{"formula": "ordered HfTa1.5Nb0.5C3", "sg": "Pm", "xc": "r²SCAN", "formation energy [eV/atom]": -0.90}
{"formula": "Pd2Au2In3Sn", "sg": "Amm2", "case": "-1.2% uniaxial strain along [001]", "xc": "LDA", "density of states within about 0.4 eV of the Fermi level [states/eV per atom]": 0.346, "uniaxial stress, positive in tension [GPa]": -0.838}
{"formula": "Pb2HfTiO6", "sg": "I4mm", "xc": "RPBE", "calculated smallest direct gap [eV]": 2.668}
{"formula": "Ba2GeMoO6", "sg": "P4/mmm", "xc": "r²SCAN", "magnetic moment [μB/atom]": 0.12}
{"formula": "Hg2Zn5S6Se", "sg": "R3m", "case": "-1.5% equibiaxial strain in (0001)", "xc": "WC", "remark": "doubtful: so small a gap may close between the k-points", "calculated band gap [eV]": 0.03}
{"formula": "wurtzite boron nitride", "case": "+1.6% equibiaxial strain in (10-10)", "xc": "PET-OMat-S (machine-learned potential)", "energy relative to the unstrained cell [meV/atom]": 8.923, "mean in-plane stress, positive in tension [GPa]": 14.52}
{"formula": "lanthana", "sg": "Pbcn", "measured": "La2O3 (P-3m1): band gap 6.0 eV (approximate)", "xc": "PBE+D3(BJ)", "calculated band gap [eV]": 3.87}
{"formula": "YPb3", "sg": "Pm-3m", "measured": "volume 27.89 Å³/atom (diffraction)", "xc": "PBE", "volume [Å³/atom]": 29.4}
{"formula": "TiSnSSe3", "case": "2D sheet, uniaxial ε = +3% along the shortest lattice translation", "xc": "r²SCAN", "density of states within about 0.2 eV of the Fermi level [states/eV per atom]": 0.184, "energy relative to the unstrained cell [meV/atom]": 5.266, "uniaxial stress, positive in tension [N/m]": 1.429}
{"formula": "SrPbZr2O6", "sg": "I-42m", "xc": "PBE", "hole mass (harmonic mean over directions) [m_e]": 1.691}
{"formula": "LaFeAl2O6", "sg": "P4/mmm", "xc": "PBEsol", "remark": "not the ground state", "formation energy [eV/atom]": -2.48}
{"formula": "LaYO3", "sg": "P21/m", "xc": "RPBE", "calculated smallest direct gap [eV]": 4.210}
{"formula": "ordered Cd0.5Zn0.5O", "sg": "R3m", "case": "8 GPa", "xc": "PBEsol", "remark": "without LO-TO splitting", "highest zone-center phonon [cm-1]": 593}
{"formula": "Ta2NbN3", "sg": "P-3m1", "xc": "PBE", "density of states within about 0.4 eV of the Fermi level [states/eV per atom]": 0.270}
{"formula": "CrCuSeTe", "sg": "P3m1", "case": "+1.6% uniaxial strain along [0001], other dimensions held", "xc": "LDA", "density of states within about 0.2 eV of the Fermi level [states/eV per atom]": 0.266, "mean Fermi velocity [10⁵ m/s]": 3.301, "spin polarisation near the Fermi level [%]": 68.97, "largest spin moment on one atom [μB]": 3.231}
{"formula": "Ti3Ta3Al2C4", "sg": "P-3m1", "xc": "PBEsol", "lattice constant a [Å]": 3.077, "lattice constant c [Å]": 18.61, "density [g/cm³]": 8.579, "mean distance to the nearest neighbour [Å]": 2.245, "shortest distance from Ta to its first shell of neighbours [Å]": 2.136, "longest distance from Ta to its first shell of neighbours [Å]": 2.219}
{"formula": "cinnabar mercuric telluride", "measured": "HgTe (F-43m): volume 33.50 Å³/atom (diffraction)", "xc": "r²SCAN", "volume [Å³/atom]": 32.8}
{"formula": "zinc-blende SnC", "sg": "F-43m", "xc": "PBE0@PBE", "calculated smallest direct gap [eV]": 2.146}
{"formula": "ordered Hf0.4Ti0.6N", "sg": "R-3m", "case": "+2% equibiaxial strain in (0001)", "xc": "PET-MAD-S 1.6 (machine-learned potential)", "energy relative to the unstrained cell [meV/atom]": 10.60, "mean in-plane stress, positive in tension [GPa]": 8.006}
{"formula": "MoHf2C3", "sg": "P6_3mc", "case": "+4.5% strain applied along the [11-20] axis", "xc": "r²SCAN", "calculated band gap [eV]": 0.00}
{"formula": "VSn2Se6", "sg": "P-3m1", "xc": "PBE+D3(BJ)", "density of states within about 0.2 eV of the Fermi level [states/eV per atom]": 0.365, "spin polarisation near the Fermi level [%]": 69.03, "largest spin moment on one atom [μB]": 1.450}
{"formula": "ordered WS0.75Se1.25", "sg": "P3m1", "case": "ordered P3m1 structure with 15% unlike-atom pairs", "xc": "PBE", "remark": "doubtful: it includes the strain energy of another functional's geometry", "formation energy [eV/atom]": -0.65}
{"formula": "ordered Cd0.6Hg0.2Mg0.1Zn0.1Te", "sg": "Pm", "case": "+1% equibiaxial strain in (001)", "xc": "PBE", "longest distance from Te to its first shell of neighbours [Å]": 2.896, "strain normal to the (001) plane [%]": -0.751}
{"formula": "ordered AlAs0.5Sb0.5", "sg": "R3m", "case": "-1% equibiaxial strain in (11-20)", "xc": "LDA", "volume [Å³/atom]": 25.2}